Simulation summary

compound, symmetry, case, theory, remark, volume [Å³ per atom], observed
AlFe3Ge2, P6/mmm, -, r²SCAN, doubtful, 14.6, -
Al3InS4, P6_3mc, -, MACE-MPA-0+D3(BJ) (machine-learned potential), -, 22.6, -
HLiSeZn, R-3m, -, PET-OMat-S (machine-learned potential), -, 16.4, -
Ge2N2O, Cmc2_1, uniaxial strain ∥ [100]: +0.75%, PBEsol, -, 14.0, unstrained Ge2N2O (Cmc21): volume 13.68 Å³/atom (diffraction)
SiTa, Cmmm, -, optB88-vdW, -, 16.0, -
As3Ga5NP, P1, "Cm-ordered, unlike-pair fraction 37%", PET-OMat-S (machine-learned potential), -, 20.3, -
F2H4LuSc, I4/mmm, -, SevenNet-l3i5 (machine-learned potential), -, 17.4, -
TiNi4Au, F-43m, -, EAM (force field), -, 13.0, -
Al5Cu2Ir2Ni, Cm, -, MACE-MPA-0 (machine-learned potential), -, 14.6, -
B4V3, Immm, -, r²SCAN, -, 8.5, volume 8.52 Å³/atom (diffraction)
Ag3Ni6Ru, P3m1, -, MACE-MPA-0 (machine-learned potential), -, 13.4, -
MgMo2P4Zn, P-3m1, -, AM05, -, 15.6, -
W2MoAl7Co, Cm, -, PBEsol, -, 14.4, -
cubic strontium tin oxide, Pm-3m, +1.5% biaxial strain parallel to (111), AM05, -, 13.7, unstrained SrSnO3 (Pnma): volume 13.13 Å³/atom (diffraction)
C13H10N4Te5, C2, -, rVV10, -, 14.8, -
Pt2S2Se4Ta, P3m1, -, r2SCAN+D3(BJ), -, 21.2, -
Ba3ZnAs2O, P4/mmm, -, HSE06, -, 33.4, -
C3H9ClSi, P21/m, at 2 GPa, r2SCAN+D3(BJ)-ATM, -, 9.3, "C3H9ClSi (P21/m) at ambient pressure: volume 11.72 Å³/atom (157 K, diffraction)"
NiAs-type scandium monotelluride, -, uniaxial strain ∥ [11-20]: -1.6%, PBEsol, -, 24.4, -
AgPd3Sc2, P4mm, -, PBEsol, -, 16.8, -
P3SSc4, Cmmm, +0.8% biaxial strain parallel to (100), r2SCAN+D3(BJ)-ATM, -, 18.5, -
GaAlP2, R3m, -, PBEsol, -, 20.3, -
Ba2HgSe2F2, P-4m2, -, WC, -, 24.5, -
C14H16N2O6, P-1, -, SCAN+rVV10, -, 8.2, "volume 9.51 Å³/atom (298 K, diffraction)"
C3Ge7Si6, R3m, external pressure of 3 GPa, PBEsol, -, 16.8, -
Al4CoLa, Cmcm, -, SevenNet-l3i5 (machine-learned potential), -, 18.5, Al4CoLa (Pmma): volume 18.40 Å³/atom (diffraction)
B2O6PtSi, R-3, -, r²SCAN, -, 9.0, -
C2H6IBi, Pbca, -, r2SCAN+D3(BJ), -, 15.0, -
CuPtRhTi, Pmmm, external pressure of 3 GPa, r2SCAN+D3(BJ)-ATM, -, 13.5, -
Nb7Ru, I4/mmm, -, r2SCAN-L, -, 17.5, -
C4H6N6O3, C2/c, +1.2% biaxial strain parallel to (001), rVV10, -, 9.6, "unstrained C4H6N6O3 (C2/c): volume 9.76 Å³/atom (100 K, diffraction)"
AuNi2Sn4, R-3m, external pressure of 4 GPa, r²SCAN, -, 19.0, -